DFT results

Pb3S2Se (space group I4/mmm, tetragonal)
functional: HSE06@PBE
calculated smallest direct gap: 0.749 eV

spinel Y2CdS4 (space group Fd-3m), at 0.5 GPa
functional: PBE0@PBE
calculated smallest direct gap: 2.828 eV

BiSbSe3, nanosheet
functional: PBE
electron affinity: 5.09 eV

intermetallic CoPtAl2 (space group P4/mmm, tetragonal)
functional: RPBE
net moment: 0.20 μB/atom

β-gallium monosulfide (space group P6_3/mmc, hexagonal), -0.75% isotropic strain within the (0001) plane
functional: PBE+D3(BJ)
volume: 21.2 Å³/atom
measured: unstrained GaS (P63/mmc): volume 21.57 Å³/atom (diffraction)

Cd3Zn4S4Se3 (space group R3m, rhombohedral)
functional: PBE
hole mass (harmonic mean over directions): 0.405 m_e

Ti3Nb2CN4 (space group R3m, rhombohedral)
functional: PET-OMAD-S (machine-learned potential)
remark: without LO-TO splitting
top optical phonon: 681 cm-1

InSbSTe2 (space group Pm, monoclinic)
functional: MACE-MPA-0 (machine-learned potential)
energy of formation: -0.26 eV/atom

CdHgZn3Te5 (cadmium mercury zinc telluride) (space group Cm, monoclinic), [001] axis strained uniaxially by +2%
functional: PET-OMat-S (machine-learned potential)
energy relative to the unstrained cell: 1.220 meV/atom
uniaxial stress, positive in tension: 0.627 GPa

Cs2PdF6 (space group Fm-3m), -1% uniaxial strain along [111]
functional: r²SCAN
remark: doubtful
hole mass (harmonic mean over directions): 5.608 m_e

CoNiSi2 (space group Pmn21), on the lattice of CoNiGe2
functional: r2SCAN+rVV10
density of states within about 0.2 eV of the Fermi level: 0.321 states/eV per atom

Pb2Cd3S4Se (space group Imm2, orthorhombic)
functional: PBE
hole mass (harmonic mean over directions): 0.965 m_e

HfZrSn2S4Se4 (space group P3m1)
functional: rev-vdW-DF2
energy of formation: -1.01 eV/atom

TiSn3S8 (titanium tin sulfide) (space group Pm, monoclinic), -0.8% isotropic strain within the (001) plane
functional: PBE+D3(BJ)
volume: 21.5 Å³/atom

Hf2Zr3S10 (space group I4/mmm)
functional: PBE
remark: doubtful: it includes the strain energy of another functional's geometry
energy of formation: -1.27 eV/atom

Mg3ZnS4 (magnesium zinc sulfide) (space group C2/m, monoclinic), +1.2% isotropic strain within the (010) plane
functional: HSE06@PBE
calculated band gap: 2.61 eV